C3 Nb2 Ta1 in P-3m1 by PET-OMat-S (machine-learned potential) => bulk elastic modulus 294 GPa
C5 Mo6(110) in C2/m, film thickness 13.3 Å by PBE => near-Fermi-level density of states (DOS, window half-width ≈ 0.2 eV) 0.590 states/eV per atom
Bi3 Sb1 Se3 Te3, 2D slab by SCAN (remark: doubtful: it includes the strain energy of another functional's geometry) => alloy formation energy referenced to the corresponding Bi3SbTe6 and Bi3SbSe6 sheets 11.70 meV per atom
AlSb in Cmcm, (110) surface, 12.5 Å film by LDA (remark: doubtful: it includes the strain energy of another functional's geometry) => E_surf 0.6 J/m^2
beta-Si3N4(0001) in P63/m, film thickness 4.4 Å by PET-OMat-S (machine-learned potential) => E_surf 2.8 J/m^2; vs observed: Si3N4 (phase not stated): mean surface energy 1.8 J/m² (powder, clean, not oxidised)
Si4 Ta1 W1(010) in Cmmm, film thickness 4.0 Å by PBE => near-Fermi-level density of states (DOS, window half-width ≈ 0.2 eV) 1.070 states/eV per atom
B1 Ni2 in I4/mcm by LDA (remark: doubtful: it includes the strain energy of another functional's geometry) => enthalpy of formation -0.3 eV atom⁻¹; vs observed: formation enthalpy -63.8 kJ/mol (tetragonal, 298 K)
Cu1 O2 Zn1 in P3m1, neutral Zn antisite on the Cu site (Zn_{Cu}) (site 3 of 3), 48-atom simulation cell, with respect to the elemental phases by LDA (remark: doubtful: it includes the strain energy of another functional's geometry) => E_f -1.9 eV
Ge1 I2 La1 Y1 in R3m by LDA => calculated minimum vertical band gap 0.352 eV
r-BN, 2D slab, 3-layer slab by PBE0@PBE => calculated electronic band gap 6.3 eV; vs observed: BN (R3m): optical gap 6.15 eV (film, 1 layer, 4 K, deep-UV reflectance contrast)
ZnSiN2 in R3m, neutral Si vacancy, 28-atom cell by vdW-DF-C09 (remark: doubtful: the moment doesn't fit the electron count, so bands are partly filled on this k-mesh) => net spin magnetization integrated over the cell 1.266 Bohr magnetons, largest single-site spin moment (m_max) 0.968 Bohr magnetons
Os4Cd3Si3 in C2/m, (100) surface, 21.0 Å film by PET-MAD-S 1.6 (machine-learned potential) => E_surf 1.3 J/m^2
Ge1 O8 Si3 in C2, neutral Ge antisite on the Si site (Ge_{Si}) (site 1 of 2), simulation box of 24 atoms by PBE0@PBE => calculated max. energy gap near E_F 7.163 eV, calculated energy separation between the highest filled and lowest empty states 7.163 eV
ScTaC2 in R-3m, (11-20) surface, 6.3 Å film by PET-MAD-S 1.6 (machine-learned potential) => E_surf 3.2 J/m^2
O3 Pb1 Sn2 in Pmmn, 2D slab, layer number N = 1 by rev-vdW-DF2 => average nearest-neighbor distance 2.224 Å, vertical distance between the top and bottom atoms 2.532 Å, unit-cell parameter a 4.069 Å, unit-cell parameter b 10.97 Å
beta-Sn in I41/amd by WC => near-Fermi-level density of states (DOS, window half-width ≈ 0.2 eV) 0.504 states/eV per atom, average Fermi velocity 12.35 10⁵ m/s
K1 O8 Rb1 Tc2 in I-4 by PBEsol => mean atomic volume 18 Å3/atom
Cd1 S1 Se1 Zn1 in R3m, neutral S-site vacancy (V_{S}), 28-atom simulation cell, with respect to the elemental phases by AM05 (remark: doubtful: it includes the strain energy of another functional's geometry) => E_f 2.3 eV
Al4 As1 P2 Sb1 in Pmm2 by HSE03 => calculated electronic band gap 1.0 eV
Ba3 Cs4 Na5 in Amm2 by LDA => avg. distance from Na to its 6 NNs 3.913 Å
4H-ZnS in P63mc, Ga substituting for Zn (site 1 of 2), 1 in 16 by PBEsol => substitution energy E_sub 1.6 eV
Mg3 O8 Sn2 Zn1 in R-3m by r²SCAN+D3(BJ)-ATM => bulk elastic modulus 165 GPa
2H-CuGaO2 in P63/mmc by PBE0 => calculated max. energy gap near E_F 3.319 eV, calculated energy separation between the highest filled and lowest empty states 3.319 eV; vs observed: CuGaO2 (delafossite): optical gap 3.6 eV (direct absorption edge)
S1 Se1 Zn2 in P3m1, neutral S-site vacancy (V_{S}) (site 2 of 2), 32-atom simulation cell, with respect to the elemental phases by LDA (remark: doubtful: it includes the strain energy of another functional's geometry) => E_f 4.3 eV
Nb2AlC MAX phase in P63/mmc by LDA => near-Fermi-level density of states (DOS, window half-width ≈ 0.4 eV) 0.372 states/eV per atom
C1 Nb2, film, in (10-10) orientation,, ~11 Å thick, outermost Nb replaced by Ti by PBE => average nearest-neighbor distance 2.151 Å, vertical distance between the top and bottom atoms 9.369 Å, substituent–host nearest-neighbor distance in the film 2.069 Å
Pt2 S1 Se2 Te1 in Pm by PBE+D3(BJ) => unit-cell parameter a 4.927 Å, unit-cell parameter b 3.795 Å, cell length c 6.562 Å
Sc3CoC4 in Immm, (010) surface, 10.7 Å film by PBE => work function 3.9 eV
Nb4P4Se3S in C2 by PBEsol => near-Fermi-level density of states (DOS, window half-width ≈ 0.4 eV) 0.496 states/eV per atom, formation energy referenced to the Immm phases of NbPSe and NbPS 7.415 meV per atom
Ge1 Se1 Sn2 Te2 in P3m1 by PBEsol => mean atomic volume 28 Å3/atom
As1 Ga4 N3 in P-43m by PBEsol => mean atomic volume 14 Å3/atom
Al1 In1 N6 Sc2 Y2 in Cm by r2SCAN => avg. distance from Sc to its 6 NNs 2.265 Å, avg. distance from Al to its 6 NNs 2.209 Å